Computed values

r2SCAN meta-GGA run on Sn3CdO7 [P-1, no. 2] finished: enthalpy of formation = -1.7 eV per atom
r2SCAN+rVV10 run on Al7Sb3Te7 [R3, no. 146] finished: crystal density = 4.33 g/cm³, crystal binding energy relative to isolated atoms = 3.43 eV per atom
r2SCAN meta-GGA run on Ag3(SO4)4 [P-1] finished: crystal density = 3.59 g/cm³, formation energy with respect to competing phases = 40 meV atom⁻¹, crystal binding energy relative to isolated atoms = 3.82 eV per atom
r2SCAN meta-GGA run on Co2FeTi(101) [P4/mmm, no. 123] finished: surface formation energy = 2.7 J/m²
RPBE run on rock-salt ScS [Fm-3m], compare: structure finished: DFT-RPBE band gap energy E_g = 0.00 eV; vs experimental value: band gap = 0 eV (a metal, no gap)
r2SCAN meta-GGA run on Ga16Co7Zr [I4/mmm, no. 139] finished: magnetic moment per atom = 0.1 μB/atom
r2SCAN meta-GGA run on Ni5GeSb [Cmcm, no. 63] finished: elastic shear modulus = 33 GPa, elastic modulus = 84 GPa
r2SCAN meta-GGA run on Zr2RhTe6 [P-3m1, no. 164], neutral Zr vacancy, under zirconium-rich conditions finished: ΔE_f = 4.8 eV
r2SCAN meta-GGA run on BeZn2MgO4 [I-42m, no. 121] finished: volume = 10 Å^3/atom
r2SCAN meta-GGA run on PbGeS4 [P21/c, no. 14] finished: volume = 28 Å^3/atom
r2SCAN meta-GGA run on ZrCuKS3 [Cmcm, no. 63] finished: magnetic moment per atom = 0.0 μB/atom
r2SCAN meta-GGA run on NaGe2SiP3 [Pmc21, no. 26] finished: enthalpy of formation = -0.3 eV per atom
r2SCAN meta-GGA run on Cr4NiKS8(40-1) [C2/m, no. 12] finished: WF = 5.3 eV
r2SCAN meta-GGA run on Be12GeSi8B3C9N3 [P31m, no. 157] finished: theoretical E_gap = 0.9 eV
r2SCAN meta-GGA run on ZrNbGa4 [Cmcm] finished: enthalpy of formation = -0.5 eV per atom
HSE06+D3 run on RbMg2BiTe [Pnma] finished: theoretical minimum direct band gap = 1.48 eV, theoretical band-gap energy (incl. SOC) = 1.10 eV, crystal density = 4.92 g/cm³, formation energy with respect to competing phases = -11 meV atom⁻¹
r2SCAN meta-GGA run on Zr2HfGe [P42/n, no. 86] finished: elastic shear modulus = 62 GPa, elastic modulus = 158 GPa
HSE06 hybrid DFT run on CuB3O5 [P212121] finished: magnetic moment per atom = 0.0 μB/atom
r2SCAN+U run on V5Ca3O12 [R-3c, no. 167] finished: elastic shear modulus = 62 GPa, elastic modulus = 162 GPa
r2SCAN meta-GGA run on YAl3C3 [R3m] finished: crystal density = 3.90 g/cm³, formation energy with respect to competing phases = 36 meV atom⁻¹, crystal binding energy relative to isolated atoms = 5.79 eV per atom
r2SCAN+rVV10 run on GaZrS3Br [R-3] finished: crystal density = 3.50 g/cm³, formation energy with respect to competing phases = 99 meV atom⁻¹, crystal binding energy relative to isolated atoms = 4.51 eV per atom
derived from HSE06, and from the study of self-trapping (r2SCAN+rVV10, with the carrier's self-interaction removed), with any spin-orbit correction run on zinc hydroxyfluoride [Cmc21, no. 36] finished: theoretical separation of the self-trapped hole level from the CBM (any SOC correction included in the gap) = 2.98 eV
r2SCAN meta-GGA run on CuLaKH5 [Ama2, no. 40] finished: enthalpy of formation = -0.4 eV per atom
r2SCAN+D4 run on Bi2Ge3Se6 [C2/m] finished: elastic shear modulus = 16 GPa, elastic modulus = 38 GPa
vdW-DF3-opt2 run on tungsten sulfoselenide [R3m, no. 160] finished: crystal density = 8.54 g/cm³, formation energy with respect to competing phases = 8 meV atom⁻¹
the study of adsorption in HSE06+D4 (starting from r2SCAN's structures) run on Ga5Pd3La2(101) [Ibam, no. 72] finished: ΔE_ads of H (HSE06-D4) = -0.42 eV, ΔE_ads(CO) at the HSE06-D4 level = -1.20 eV, ΔΔE_ads(H − CO) with the D4-corrected HSE06 hybrid functional = 0.77 eV
r2SCAN meta-GGA run on magnesium tantalate [Pbcn, no. 60] finished: theoretical E_gap = 4.7 eV; vs experimental value: MgTa2O6 (P42/mnm): optical gap = 4.28 eV (at an unstated temperature, from the absorption edge in transmission, on a single crystal)
the study of doping limits (r2SCAN, against HSE06's band edges) run on cubic silver oxide [Pn-3m, no. 224] finished: n-type doping limit (E_CBM − E_F) = -0.53 eV, p-type doping limit above the VBM = -0.35 eV
r2SCAN meta-GGA run on OsLa2Se [R-3m, no. 166] finished: elastic shear modulus = 34 GPa, elastic modulus = 88 GPa
r2SCAN meta-GGA run on Y4Sb3O [C2/m, no. 12] finished: volume = 26 Å^3/atom
r2SCAN meta-GGA run on Ga3Fe7W2 [Immm, no. 71] finished: elastic shear modulus = 86 GPa, elastic modulus = 220 GPa
r2SCAN meta-GGA run on Dy10TiSi9O34 [Cm], (111) surface finished: surface formation energy = 1.2 J/m²